Simulation summary

We ran GGA-PBEsol on Rh4SrGe6 (#187) (wavelength: 633, thickness: 10) and found that its minimum plasma frequency over polarization directions is 2.10 eV, its spectral reflectance at 633 nm is 56 %, its localized surface plasmon resonance quality factor −ε1/ε2 at 633 nm is 0.11, its perceptual lightness L* is 76, its a* is 7 and its yellowness (b*) is 6.
We ran GGA-PBEsol on BePbSiO4 (#9) and found that its magnetic moment is 0.00 μ_B/atom.
When SnZn3Cu2Pd2 (#69) is calculated with GGA-PBEsol, the calculated VBM–CBM gap is 0.00 eV.
We ran r²SCAN on rock-salt TlBr (Fm-3m) and found that its high-frequency relative permittivity is 4.52, its lowest optical phonon frequency at Γ is 56 cm^-1, its highest phonon frequency at Γ with the non-analytical term correction is 110 cm^-1 and its average frequency of the IR-active modes is 56 cm^-1. Measurements on TlBr (CsCl type, Pm-3m) find an electronic permittivity of 5.41.
We ran HSE on TiNa2Br6 (#162) and found that its calculated VBM–CBM gap is 2.52 eV.
When Ba3Ge3H2 (#12) is calculated with the learned potential PET-MAD, at its own relaxed structure and not DFT's, the MLIP-relaxed volume is 28.36 Å^3/atom, the E_f (MLIP energies, MLIP-relaxed geometries) is -0.657 eV atom⁻¹ and the formation energy with respect to competing phases, with relaxations and energies from the same ML interatomic potential is 21 meV/atom.
When MgCaTe2 (#166) is calculated with r²SCAN with spin-orbit coupling, the r²SCAN spin-splitting energy ΔE at the VBM is 0.000 meV, the r2SCAN-calculated Rashba SOC parameter α of the VB edge is 0.00 eV Å, the CBM spin splitting (r2SCAN) is 0.000 meV, the r2SCAN Rashba coefficient αR at the CBM is 0.00 eV Å and the valley splitting Δv of the valence band edge at the r²SCAN level is 0.000 meV.
When GaO(OH) (R3m) is calculated with r²SCAN, the calculated VBM–CBM gap is 4.48 eV. In experiments on GaO(OH) (α, Pnma), the optical gap is 5.27 eV (direct allowed transition, sol-gel dip-coated film on quartz, UV-VIS absorption).
We ran r²SCAN on MgCaLi2Cl6 (#15) and found that its formation energy from the elements is -2.28 eV atom⁻¹.
When barium zinc oxysulfide (#63) is calculated with r²SCAN+rVV10, the V/N is 19.2 Å^3/atom. When BaZnOS (Cmcm) is measured, the volume is 19.47 Å³/atom (240 K, diffraction).
We ran PBEsol, Reuss's bound at 300 K on beta-PbLi (#221) and found that its bulk modulus in the Reuss approximation at 300 K calculated with the PBEsol functional is 32.3 GPa.
We ran r²SCAN on Al2TiSi (#119) and found that its bulk resistivity at room temperature is 35.7 μΩ-cm.
When PdNb2Te6 (C2/m) is calculated with r²SCAN+rVV10, the spectral width of the hyperbolic region is 0.04 eV, the chroma C* is 3, the perceptual lightness L* is 71, the a* is 3, the yellowness (b*) is 1 and the minimum plasma frequency over polarization directions is 0.70 eV.
We ran r²SCAN on Na2H2O (#160) and found that its magnetic moment is 0.00 μ_B/atom.
When CsAlSe2O8 (#147) is calculated with r²SCAN, the density is 3.86 g cm⁻³, the energy above the convex hull of competing phases is -48 meV/atom and the cohesive energy Ec is 4.18 eV atom⁻¹.
We ran r²SCAN, from the optical spectrum on GaAgPt2 (#140) and found that its Drude plasma energy ħω_p is 3.00 eV.